crystal; space group; case; theory; remark; result; experimental value
Sr3Zr2S4Te3; No. 107; lattice fixed to that of Ba3Zr2S4Te3; DFT (PBE); -; electronic density of states near the Fermi level (within about 0.4 eV) 0.203 states/eV per atom; -
Ru2RhNi; No. 156; -; PET-OMat-S (machine-learned potential); -; "C44 92.86 GPa; νH 0.296; longitudinal wave velocity of the polycrystalline aggregate 5.977 km s⁻¹; polycrystalline transverse sound velocity 3.215 km s⁻¹; θD^el 451.7 K"; -
InGa5N6; No. 156; -; DFT-LDA; -; mean atomic volume 11.7 Å^3/atom; -
NbNi9Al2; No. 123; -; r2SCAN meta-GGA; -; mean atomic volume 11.3 Å^3/atom; -
MnRuCo2Ge2; No. 164; -; DFT (PBEsol); doubtful: it includes the strain energy of another functional's geometry; formation energy per atom -0.24 eV per atom; -
CoPd3Si8; No. 47; -; MACE-MPA-0 (machine-learned potential); -; formation energy per atom -0.25 eV per atom; -
FePt3Ni2; No. 47; -; WC; -; maximum atom-resolved spin moment 3.091 μ_B; -
Sc4S3Se3; -; isolated sheet; HSE06 hybrid DFT; -; ionization energy 7.09 eV; -
platinum monoboride; No. 194; -; r2SCAN meta-GGA; -; "electronic density of states near the Fermi level (within about 0.2 eV) 0.368 states/eV per atom; Fermi velocity averaged over the Fermi surface 6.280 10⁵ m/s"; -
Ta2MoC3; C2/m; -; PET-OMat-S (machine-learned potential); -; lowest optical-branch frequency at the BZ center (negative for an imaginary mode) -73.79 cm^-1; -
HfSn3Se6S2; -; sheet, +1.5% biaxial strain in its plane; PBE0@PBE; -; calculated minimum direct energy gap 1.727 eV; -
MoSe2; -; sheet; PBE0@PBE; -; calculated minimum direct energy gap 2.878 eV; -
La4PdZnO8; C2/m; -; MACE-MPA-0 (machine-learned potential); -; mean atomic volume 15.7 Å^3/atom; -
PbSnO3; Amm2; -; DFT (PBE); -; calculated minimum direct energy gap 1.808 eV; PbSnO3 (Fd-3m): band gap 2.8 eV (powder, UV-vis diffuse reflectance)
Ag5CuSn2; No. 25; -1.2% uniaxial strain parallel to [100]; DFT (PBE); -; "electronic density of states near the Fermi level (within about 0.2 eV) 0.293 states/eV per atom; strain energy 0.605 meV/atom; uniaxial stress (+ tensile, − compressive) -0.775 GPa"; -
SiGe; No. 1; under 10 GPa; DFT (PBE); -; mean atomic volume 17.7 Å^3/atom; -